Computed values

With r2SCAN meta-GGA, we obtain for Rb2NaAuO2 (I4/mmm, No. 139) an E_f of -1.07 eV/atom.
With r2SCAN+rVV10, we obtain for Li5CrI8 (Cmmm, No. 65) an E_f of -1.15 eV/atom.
Calculations on LiBaPdAl (P4/nmm, No. 129) with DFT (PBE) yield an E_f of -0.41 eV/atom.
With r2SCAN meta-GGA, we obtain for GdZnIn (P6_3/mmc, No. 194) an E_f of -0.53 eV/atom.
With r2SCAN meta-GGA, we obtain for GdOF (Cm) an E_f of -3.94 eV/atom. When GdOF (R-3m) is measured, the formation enthalpy is -1201 kJ/mol (powder, 298 K, oxide melt drop solution calorimetry).
With r2SCAN+rVV10, we obtain for BaPd3SnP2 (R-3m, No. 166) (non-spin-polarized) an E_f of -0.58 eV/atom.
Calculations on Ba2PtO2 (I4/m, No. 87) with HSE06 hybrid DFT yield an E_f of -1.58 eV/atom.
Calculations on YPt4Be4 (P4/nmm, No. 129) with r2SCAN meta-GGA yield an E_f of -0.91 eV/atom.
With r2SCAN meta-GGA, we obtain for NpIr2Si2 (I4/mmm, No. 139) an E_f of -1.03 eV/atom.
Calculations on CdThBr6 (P-31c, No. 163) with r2SCAN+rVV10 yield an E_f of -1.58 eV/atom.
Calculations on RbAuS (P2_1/m, No. 11) with r2SCAN+rVV10 yield an E_f of -0.83 eV/atom.
With DFT (PBE), we obtain for Cu4Hf3O8 (R-3m) an E_f of -2.08 eV/atom.
Calculations on KLaTc2O6 (Cmmm, No. 65) with r2SCAN meta-GGA yield an E_f of -2.33 eV/atom.
Calculations on Na5Fe3O8 (C2/m) with r2SCAN+U yield an E_f of -1.64 eV/atom.
Calculations on ScMnCo4 (F-43m) with DFT (PBE) yield an E_f of -0.18 eV/atom.
With HSEsol, we obtain for LiSrBi (Pnma, No. 62) an E_f of -1.00 eV/atom.
Calculations on rhombohedral B4C (R-3m, No. 166) with r2SCAN+rVV10 yield an E_f of -0.05 eV/atom. When B4C (R-3m) is measured, the formation enthalpy is -71 kJ/mol (298 K).
With r2SCAN+U+rVV10, we obtain for Mn4F11 (P1, No. 1) an E_f of -2.75 eV/atom.
With DFT (PBE), we obtain for La3RhTe4 (R3m, No. 160) an E_f of -1.35 eV/atom.
With r2SCAN+U, we obtain for MnMoCl4 (P422, No. 89) an E_f of -1.26 eV/atom.
Calculations on Ti3W2N6 (I-4m2, No. 119) with r2SCAN meta-GGA yield an E_f of -1.15 eV/atom.
With r2SCAN+U, we obtain for Al7CrO10(OH)4 (P1, No. 1) an E_f of -2.76 eV/atom.
Calculations on SrSnP2Se6 (Pc) with r2SCAN+rVV10 yield an E_f of -0.72 eV/atom.
Calculations on BaTe3 (P6_3/mmc, No. 194) with DFT (PBE) yield an E_f of -0.70 eV/atom.
With r2SCAN meta-GGA, we obtain for Li3Ga (Pmma, No. 51) an E_f of -0.21 eV/atom.
With r2SCAN meta-GGA, we obtain for CrCoB8 (P2_12_12, No. 18) an E_f of -0.13 eV/atom.
With r2SCAN meta-GGA, we obtain for Li3GaAs2 (I-42d) an E_f of -0.73 eV/atom.
Calculations on MnV2O6 (I4/mmm) with r2SCAN meta-GGA yield an E_f of -2.40 eV/atom. Experimentally, MnV2O6 (C2/m) has a formation enthalpy of -477.9 kcal/mol, or -2.303 eV/atom (powder, 298.15 K, from the elements, solution calorimetry).
Calculations on Bi2Mn2Te5 (P-3m1) with r2SCAN+rVV10 yield an E_f of -0.37 eV/atom.
Calculations on KTiF4 (Amm2, No. 38) with r2SCAN+U yield an E_f of -3.52 eV/atom.
With r2SCAN+U, we obtain for RbMn2O3 (C222_1, No. 20) an E_f of -1.70 eV/atom.
With r2SCAN meta-GGA, we obtain for Li3ScO3 (R-3c, No. 167) an E_f of -2.56 eV/atom.